Computed values

(001) IrSbTe surface (No. 198), film thickness 12.8 Å / DFT (PBEsol) / surface energy σ: 1.18 J/m²
RhCo3Al4 (P4/mmm), neutral Co vacancy (site 1 of 2), 32-atom cell / SOGGA11 (remark: doubtful) / density of states N(E) averaged over approximately E$_F$ ± 0.4 eV: 0.457 states/eV per atom / spin polarization near the Fermi level: 0.61 % / net spin magnetisation per cell: 0.236 μ_B
LaScNi4 (P6/mmm) / r2SCAN meta-GGA / density of states N(E) averaged over approximately E$_F$ ± 0.4 eV: 0.734 states/eV per atom / spin polarization near the Fermi level: -14.46 % / largest local magnetic moment (spin contribution): 0.326 μ_B
Sr$_3$Rh$_8$B$_6$ (No. 69), $\mathrm{V_{Rh}}^{0}$ (site 3 of 3), 34-atom supercell / r2SCAN meta-GGA / density of states N(E) averaged over approximately E$_F$ ± 0.4 eV: 0.259 states/eV per atom
InGa3P2As2 (Pmm2), Sn substituting for In (next to 2 As and 2 P), 1 in 4 / r2SCAN meta-GGA (remark: doubtful) / substitution energy E$_{sub}$: 1.51 eV
Ba$_3$Ca$_3$As$_2$P$_4$ (No. 189), $\mathrm{Sb_{As}}$, site fraction 1/6 / r2SCAN meta-GGA / substitution energy E$_{sub}$: 0.31 eV
(001) FeAl$_3$ surface (No. 136), film thickness 12.6 Å / DFT (PBEsol) / electron affinity (EA): 3.82 eV
rock-salt InN (Fm-3m), Pd substituting for In, 12.5% Pd / HSE06 hybrid DFT (remark: doubtful: a missing or small moment may come from starting with too little spin, or none) / computed gap between the highest occupied and lowest unoccupied levels: 0.000 eV
TiMnRh$_2$ (No. 123) / r2SCAN meta-GGA (remark: doubtful: it includes the strain energy of another functional's geometry) / E$_{form}$: -0.75 eV/atom
La3Pt2Si4 (C2/m) / PET-OMat-S (machine-learned potential) / incompressibility: 93 GPa
4H-SiC / r2SCAN meta-GGA / computed max. energy gap near E$_F$: 2.610 eV / computed gap between the highest occupied and lowest unoccupied levels: 2.610 eV [measured: band gap = 3.26 eV (4H polytype)]
V$_2$CrB$_6$ (No. 191), $\mathrm{Nb_{V}}$, site fraction 1/12 / r2SCAN meta-GGA / substitution energy E$_{sub}$: 0.38 eV
HoCd2 (P6/mmm), (11-20) surface, 9.8 Å film / DFT (PBEsol) / average nearest-neighbour interatomic distance: 2.979 angstrom / slab thickness between the outermost nuclei: 7.509 angstrom / closest atom–atom distance: 2.798 angstrom
(100) Ba$_2$Ca$_2$SbBiS surface (No. 107), film thickness 10.4 Å / rev-vdW-DF2 / computed band gap E$_g$: 0.76 eV
half-Heusler ZrNiGe (F-43m), Sb substituting for Ge, 1 in 8 / HSE06 hybrid DFT (remark: doubtful: it includes the strain energy of another functional's geometry) / substitution energy E$_{sub}$: 0.21 eV
(11-20) Cd$_2$ZnS$_2$Te surface (No. 156), film thickness 10.4 Å / DFT (PBEsol) / E$_{vac}$ − E$_{VBM}$: 5.22 eV
Na$_2$BeGeSe$_4$ (No. 82), $\mathrm{Bi_{Ge}}$, site fraction 1/4 / SCAN+rVV10 / computed max. energy gap near E$_F$: 1.049 eV / computed gap between the highest occupied and lowest unoccupied levels: 0.261 eV
Ga$_4$AlN$_2$P$_3$, slab model of the (11-20) surface, ≈7-Å-thick layer, indices in the ordered crystal's lattice basis / r2SCAN meta-GGA / E$_{vac}$ − E$_{VBM}$: 5.63 eV
(100) HfNbPd surface (No. 129), film thickness 6.8 Å / r²SCAN+D3(BJ)-ATM+SOC / electron work function: 3.52 eV
In$_4$Se$_3$S (No. 44), $\mathrm{Sb_{Se}}$ (site 1 of 3), site fraction 1/12 / DFT-LDA (remark: doubtful: it includes the strain energy of another functional's geometry) / substitution energy E$_{sub}$: 1.94 eV
VS (P-6m2), (11-20) surface, 7.8 Å film / DFT (PBEsol) / net spin moment: 0.40 μB/atom
Sr$_4$Ag (No. 69) / vdW-DF3-opt1 / density of states N(E) averaged over approximately E$_F$ ± 0.4 eV: 1.097 states/eV per atom
PdSeS (No. 198) / r2SCAN meta-GGA / density of states N(E) averaged over approximately E$_F$ ± 0.4 eV: 0.577 states/eV per atom
Mn5Ge, (100) film, about 7 Å thick, with Cu for the outermost Mn / DFT (PBEsol) (remark: doubtful: the cells may be in different spin or electronic states, so their differences needn't come from the stated change) / density of states N(E) averaged over approximately E$_F$ ± 0.2 eV: 0.736 states/eV per atom / spin polarization near the Fermi level: -2.44 % / largest local magnetic moment (spin contribution): 3.533 μ_B
(100) Cu$_2$SiS$_3$ surface (No. 36), film thickness 10.8 Å / r2SCAN meta-GGA / E$_{vac}$ − E$_{VBM}$: 5.27 eV
Cu$_{11}$Sb$_3$ (No. 6), $\mathrm{V_{Sb}}^{0}$ (site 2 of 3), 28-atom cell, Cu-rich growth conditions / DFT (PBEsol) / defect formation enthalpy ΔH$_f$: 1.87 eV
MgHfZrAg, (110) film, about 9 Å thick, with Au for the outermost Ag / DFT (PBEsol) / density of states N(E) averaged over approximately E$_F$ ± 0.2 eV: 0.890 states/eV per atom
TiV3 (P4/nmm), (001) surface, 12.5 Å film / HSE03 / computed band gap E$_g$: 0.00 eV
CoPdAs6 (C2/m), neutral O interstitial, 32-atom cell / DFT (PBEsol) (remark: doubtful) / density of states N(E) averaged over approximately E$_F$ ± 0.4 eV: 0.364 states/eV per atom
TiRhCu2 (I4/mmm) / MACE-MPA-0 (machine-learned potential) / volume per atom: 13.4 A^3/atom
K$_2$Te$_5$ (No. 12), $\mathrm{Cu_{i}}^{0}$, 28-atom supercell / HSE06 hybrid DFT / computed gap between the highest occupied and lowest unoccupied levels: 0.000 eV
antiperovskite Cr$_3$GaN, $\mathrm{O_{N}}$, site fraction 1/8 / HSE06 hybrid DFT / density of states N(E) averaged over approximately E$_F$ ± 0.4 eV: 0.581 states/eV per atom